| Crystal | Symmetry | System | Method | Remark | Calculated smallest direct gap [eV] | experiment |
|---|---|---|---|---|---|---|
| LaScAl2O6 | Imm2, #44 | at 1.5 GPa | PBE0 | - | 6.251 | - |
| NaSeH | Pbcm, #57 | - | r2SCAN meta-GGA | - | 2.977 | - |
| LiSbO2 | Pmma, #51 | +2% biaxial strain parallel to (001) | HSE06@PBE | - | 3.011 | - |
| CuPt-ordered Ga0.5Al0.5As | - | - | DFT-LDA | - | 0.863 | - |
| TiSnO4 | P-3m1, #164 | at 2 GPa | DFT (PBE) | - | 2.394 | - |
| SbSBr | Pnma, #62 | - | rev-vdW-DF2 | - | 1.759 | band gap = 2.2 eV |
| ordered RbTa0.5Nb0.5O3 | P4/mmm, #123 | keeping the K2TaNbO6 lattice | DFT (PBEsol) | - | 1.951 | - |
| Cs2CuGaCl6 | P-3m1, #164 | - | PBE0 | - | 3.472 | - |
| HfPtS4 | P2/m, #10 | keeping the HfPtSe4 lattice | PBE+D3(BJ) | - | 1.087 | - |
| K2NiF6 | Fm-3m, #225 | - | HSE06 hybrid DFT | - | 4.160 | - |
| Ga2S2Te | I41md, #109 | - | HSE06@PBE | - | 3.027 | - |
| Na3PS4 | I-43m, #217 | +4.5% uniaxial deformation along [111], cell otherwise fixed | r2SCAN meta-GGA | - | 2.587 | unstrained Na3PS4 (P-421c): band gap = 4.05 eV (powder, UV-vis diffuse reflectance) |
| wurtzite AlSb | P63mc | -0.75% biaxial strain in the (10-10) plane | DFT (PBE) | - | 0.941 | unstrained AlSb (zincblende, F-43m): smallest direct gap = 2.3 eV (295 K, critical point E0, electroreflectance) |
| h-MgO | - | +2.25% [0001] uniaxial strain | HSE06@PBE | - | 4.752 | unstrained MgO (rock-salt, Fm-3m): band gap = 7.8 eV (approximate) |
| Tl2InGaSe4 | I-42m | +4.5% uniaxial strain along [001] | r2SCAN meta-GGA | - | 1.213 | - |
| ordered Mg0.25Zn0.75O | Pm, #6 | - | HSE06@PBE | - | 3.005 | Mg0.25Zn0.75O (alloy, P63mc): band gap = 3.83 eV (film, optical absorption) |
| Li2SbNbO6 | R-3 | +1% uniaxial strain along [11-20] | HSE06@PBE | - | 5.183 | - |
| In2GaAs3 | P3m1, #156 | - | r2SCAN0 | - | 1.167 | - |
| Ga2AlSb3 | Cm, #8 | - | DFT (PBEsol) | doubtful: the gap is so narrow that the bands may be crossed or inverted | 0.107 | - |
| B3P2Sb | Imm2, #44 | - | HSE06@PBE | - | 1.455 | - |
| InGaAl2S6 | R3 | - | PBE+D3(BJ) | - | 1.328 | - |
| K2ScBO4 | F-43m, #216 | - | HSE06 hybrid DFT | - | 4.426 | - |
| In2SeS | P-3m1 | - | GW (G0W0@PBE) | - | 1.219 | - |
| InGaSe2 | P-6m2 | - | HSE06@PBE | - | 1.064 | - |